Simulation summary

tetragonal BST50 [P4/mmm] was studied in PBE (remark: doubtful: it includes the strain energy of another functional's geometry), where its enthalpy of formation equals -3.10 eV/atom. Within r2SCAN, orthorhombic In4TeSe2S [Fmm2] is found to have a calculated direct gap E_g,dir of 0.196 eV. Within vdW-DF-cx, CaCuO2 [P4/mmm] (remark: without LO-TO splitting) is found to have a highest Γ-point phonon frequency of 588 cm^-1. As measured, CaCuO2 (infinite-layer, P4/mmm) has a highest zone-centre phonon of 573 cm⁻¹ (film, 300 K, infrared reflectivity). Within r2SCAN, trigonal mercuric telluride [P3221] is found to have a cell parameter along the c axis of 10.39 angstrom, a ρ of 8.317 g/cm^3, a mean nearest-neighbour (NN) spacing of 2.716 angstrom and a shortest Hg–X distance (X any atom) of 2.716 angstrom. When HgTe (coloradoite, F-43m) is measured, the density is 8.09 g/cm³ (given as specific gravity of mineral). orthorhombic Re3Fe3Pd2 [Amm2] was studied in MACE-MPA-0 (machine-learned potential), where its enthalpy of formation equals 0.12 eV/atom. tetragonal AgTlI2 [I4/mcm] (-0.5% isotropic strain within the (001) plane) was studied in AM05, where its calculated direct gap E_g,dir equals 1.311 eV. monoclinic Mg4ZrTiO8 [C2/m] (+4.5% [001] uniaxial strain) was studied in PBEsol, where its cell length a equals 10.49 angstrom, its lattice constant b equals 5.987 angstrom, its cell parameter along the c axis equals 6.409 angstrom, its ρ equals 3.777 g/cm^3, its mean nearest-neighbour (NN) spacing equals 1.999 angstrom and its minimum distance from O to its nearest neighbors equals 1.931 angstrom. rhombohedral La2PbHfO6 [R-3] (under 6 GPa) was studied in PET-OMat-S (machine-learned potential), where its average volume per atom equals 15.6 Å³ per atom. Within PBEsol0, tetragonal PZT 50/50 [I4mm] (-0.75% isotropic strain within the (001) plane) is found to have a calculated direct gap E_g,dir of 4.497 eV. Within PBE, Al2AsBi [P3m1] is found to have an average volume per atom of 28.2 Å³ per atom. Within PBEsol, Ca2SO [P4/mmm] is found to have a θ_D from elastic constants of 535.0 K. wurtzite zinc sulphide was studied in PBEsol (remark: without LO-TO splitting), where its highest Γ-point phonon frequency equals 336 cm^-1. Experimentally, ZnS (F-43m) has a highest zone-centre phonon of 276.9 cm⁻¹ (inelastic neutron scattering at room temperature).